Simulation summary

Within r2SCAN, BaAcScZrO6 (P1, #1) is found to have an energy relative to competing phases of 19 meV/atom.

Within r2SCAN, YRh4B4 (P42/n, #86) is found to have a total magnetic moment per atom of 0.00 μB/atom.

Within r²SCAN, with independent particles, TiTaReOs (R-3m, #166) is found to have an extinction coefficient κ of the film at a wavelength of 365 nm of 3.40 and an index of refraction of the film at 365 nm of 3.85.

HgGa2S2 (P-3m1, #164) was studied in HSE06, where its calculated bandgap energy equals 0.51 eV.

MgBeS2 (Pca21, #29) was studied in r2SCAN, where its crystallographic density Dx equals 2.23 g/cc, its energy relative to competing phases equals 60 meV/atom and its energy of cohesion equals 4.24 eV per atom.

Within r²SCAN+U, Lu5Mo2O12 (C2) is found to have an atomic volume of 12.6 Å3/atom.

α-PbO2-type tin(IV) oxide (Pbcn, #60) was studied in r2SCAN (remark: without LO-TO splitting), where its highest-frequency Γ mode without LO–TO splitting equals 743 cm⁻¹. Experiment gives SnO2 (P42/mnm) a highest zone-centre phonon of 781 cm⁻¹ (Raman).

Ba3Au2Al2O5 (I213) was studied in r2SCAN, where its E_form equals -2.54 eV per atom.